Calculated properties

BiSiSe2 (space group R-3m, No. 166)
functional: r²SCAN+rVV10
calculated E_gap: 0.00 eV

Mg3H4O (space group P3m1, No. 156)
functional: HSE
calculated E_gap: 5.34 eV

ScTh4O4S5 (space group I4/mmm, No. 139)
functional: r²SCAN+rVV10
calculated E_gap: 0.00 eV

Cd2AuInTe4 (space group I-42m, No. 121)
functional: r²SCAN+rVV10
calculated E_gap: 0.33 eV

Zn2Be3Si5N10 (space group Pna2_1, No. 33)
functional: HSE
calculated E_gap: 6.27 eV

weissbergite (TlSbS2) (space group P-1)
functional: HSE
calculated E_gap: 2.06 eV
expt.: band gap = 1.56 eV (300 K, indirect, reflectivity)

BFO (BiFeO3) (space group Pna2_1, No. 33)
functional: HSE
calculated E_gap: 3.23 eV

Sc5C2S3 (space group R-3m, No. 166)
functional: r²SCAN
calculated E_gap: 0.00 eV

MgHg3Te4 (space group I-42m, No. 121)
functional: HSE
calculated E_gap: 0.80 eV

Y5Ir3 (space group P4/ncc, No. 130)
functional: r²SCAN
calculated E_gap: 0.00 eV

Ni4MoO5 (space group I4/m, No. 87)
functional: r²SCAN+U
calculated E_gap: 0.00 eV

BiTaOF6 (space group Aem2, No. 39)
functional: r²SCANh
calculated E_gap: 4.96 eV

RaBaCe2As4 (space group Imma, No. 74)
functional: HSE
calculated E_gap: 0.94 eV

Ag5(PO4)Se (space group P4/nmm, No. 129)
functional: HSE
calculated E_gap: 1.33 eV

Hg2GeTe4 (space group I-42m, No. 121)
functional: HSE
calculated E_gap: 1.15 eV
expt.: Hg2GeTe4 (I-4): band gap = 0.4 eV (polycrystal, Goldsmid-Sharp estimate from the measured Seebeck maximum)

wurtzite-derived Zn3MoN4
functional: DD-RSH-CAM with spin-orbit coupling
calculated E_gap: 3.75 eV